cubic distrontium silicide [Fm-3m] | r²SCAN | formation energy -0.46 eV per atom [lab value: Sr2Si (Pnma): formation enthalpy -119.1 kJ/mol (powder, 298 K, Knudsen effusion mass spectrometry and weight loss)]
Ag3CuF6 [I4/m] | r2SCAN+rVV10 | formation energy -1.44 eV per atom
monoclinic Cs2MnCl4 (dicesium manganese tetrachloride) [P21/m] | PBE | formation energy -1.70 eV per atom [lab value: Cs2MnCl4 (phase not stated): formation enthalpy -333.8 kcal/mol (298 K, solution calorimetry)]
La2SbTe [R-3m] | r²SCAN | formation energy -1.73 eV per atom
RbB3O5 [C2/c] | r2SCAN+rVV10 | formation energy -2.62 eV per atom
monoclinic CsFeCr2O8 [C2/m] | r2SCAN+U | formation energy -1.82 eV per atom
Co2VO4 [I41/amd] | r2SCAN+U | formation energy -1.76 eV per atom
orthorhombic AlSeI [Pca21] | HSE06+D3 | formation energy -0.86 eV per atom
Ta4SbAs3 [Pmm2] | r²SCAN | formation energy -0.44 eV per atom
Y5RhSi3 [P63/mcm] | r²SCAN | formation energy -0.72 eV per atom
tetragonal CsScHfO4 [I-4] | r²SCAN | formation energy -3.20 eV per atom
orthorhombic Cs2HgTa2O7 [Imm2] | r²SCAN | formation energy -2.33 eV per atom
orthorhombic ordered Cs0.6Na0.4Br [Pmmm] | r²SCAN | formation energy -1.88 eV per atom
monoclinic Y4MgS7 [Cm] | r²SCAN | formation energy -2.26 eV per atom
rhombohedral Ce3NpO8 [R-3m] | r²SCAN | formation energy -3.71 eV per atom
Mn2FeNi [P4/mmm] | r²SCAN | formation energy -0.06 eV per atom
orthorhombic LiLu3Mg2Ga3 [Amm2] | r²SCAN | formation energy -0.49 eV per atom
rutile palladium(IV) oxide | r²SCAN | formation energy -0.40 eV per atom
cubic Co3NbN4 [P-43m] | r²SCAN | formation energy -0.23 eV per atom
triclinic Sc5Rh3S12 [P-1] | r²SCAN | formation energy -1.58 eV per atom
trigonal GaHfSe3 [P3m1] | r2SCAN+rVV10 | formation energy -1.20 eV per atom
rhombohedral Nd4Fe3O12 [R-3] | r2SCAN+U | formation energy -2.65 eV per atom
tetragonal LaMnSb [P4/nmm] | r²SCAN | formation energy -0.75 eV per atom
hexagonal RhSb [P63/mmc] | r²SCAN | formation energy -0.52 eV per atom
cubic Rb2SbBr6 (rubidium hexabromoantimonate(IV)) [Fm-3m] | r2SCAN+rVV10 | formation energy -1.26 eV per atom
hexagonal CsOsO3 [P-6m2] | r²SCAN | formation energy -1.44 eV per atom
Li4SCl2 [I-42m] | r2SCANh | formation energy -1.64 eV per atom
PbCl2·2H2O [P21] | r2SCAN+rVV10 | formation energy -1.19 eV per atom
tetragonal Ba2Pd3O4Br2 [I4/mmm] | rev-vdW-DF2 | formation energy -1.33 eV per atom
tetragonal KInS2 [I4/mcm] | HSEsol | formation energy -1.05 eV per atom
Fe2CrO4 [Imma] | r2SCAN+U | formation energy -1.90 eV per atom
GdNbN2S [Cmcm] | PBE | formation energy -1.36 eV per atom